1. SrHBr (P4/nmm), sulfur on the bromine site, 1 in every 16 substituted: RPBE calculated largest eigenvalue gap in the neighborhood of the Fermi level 3.377 eV, calculated HOMO-LUMO gap 0.571 eV
2. Al$_{4}$P$_{2}$AsSb (Pmm2), silicon on the arsenic site, 1 in every 4 substituted: DFT-PBEsol calculated largest eigenvalue gap in the neighborhood of the Fermi level 0.293 eV, calculated HOMO-LUMO gap 0.000 eV
3. ordered Ga$_{0.25}$Al$_{0.75}$N (P$\bar{4}$3m), neutral gallium-on-aluminum antisite defect, simulation box of 32 atoms: PBE0@PBE calculated largest eigenvalue gap in the neighborhood of the Fermi level 5.249 eV, calculated HOMO-LUMO gap 5.249 eV [measured: Ga0.25Al0.75N (alloy, P63mc): band gap = 5.2 eV (film, doped, 295 K, photoluminescence)]
4. Si6C5Ge (P31m), neutral C vacancy (site 1 of 2), 36-atom cell: DFT-PBE calculated largest eigenvalue gap in the neighborhood of the Fermi level 0.377 eV, calculated HOMO-LUMO gap 0.000 eV
5. Ge$_{2}$Si (I$\bar{4}$m2), antimony on the germanium site (next to 4 Si), 5% Sb doping: mBJ calculated largest eigenvalue gap in the neighborhood of the Fermi level 1.082 eV, calculated HOMO-LUMO gap 0.000 eV
6. Al$_{2}$Ga$_{3}$InN$_{6}$ (P3m1): PBE+D3 calculated largest eigenvalue gap in the neighborhood of the Fermi level 0.942 eV, calculated HOMO-LUMO gap 0.942 eV
7. Ge3Si3N8 (P-6): DFT-HSE06 calculated largest eigenvalue gap in the neighborhood of the Fermi level 4.583 eV, calculated HOMO-LUMO gap 4.583 eV
8. CdZn3S4 (P3m1): HSEsol calculated largest eigenvalue gap in the neighborhood of the Fermi level 2.512 eV, calculated HOMO-LUMO gap 2.512 eV [measured: Cd0.25Zn0.75S (alloy, P63mc): band gap = 3.2 eV (film, optical absorption)]
9. Ga$_{2}$InScO$_{6}$ (R3), neutral gallium vacancy (site 2 of 2), simulation box of 40 atoms: r2SCANh calculated largest eigenvalue gap in the neighborhood of the Fermi level 2.689 eV, calculated HOMO-LUMO gap 1.499 eV, net μ$_{spin}$ per cell 3 μ_B, largest local spin magnetic moment μ$_{spin}$ 0.574 μ_B
10. ordered Ge$_{0.5}$Si$_{0.5}$O$_{2}$ (Cmmm), aluminum on the silicon site, 1 in every 4 substituted: DFT-PBEsol calculated largest eigenvalue gap in the neighborhood of the Fermi level 3.093 eV, calculated HOMO-LUMO gap 0.000 eV
11. zincblende Si$_{0.5}$Ge$_{0.5}$ (F$\bar{4}$3m), neutral fluorine interstitial defect, simulation box of 32 atoms: DFT-r2SCAN calculated largest eigenvalue gap in the neighborhood of the Fermi level 0.490 eV, calculated HOMO-LUMO gap 0.000 eV [measured: Si0.5Ge0.5 (alloy, amorphous): optical gap = 1.45 eV (film, hydrogenated a-Si,Ge:H, about 50 at.% Ge, glow discharge, Tauc plot)]
12. ordered CdSe$_{0.25}$Te$_{0.75}$ (R3m), antimony on the selenium site, 1 in every 4 substituted: PBE+D3(BJ) calculated largest eigenvalue gap in the neighborhood of the Fermi level 0.425 eV, calculated HOMO-LUMO gap 0.000 eV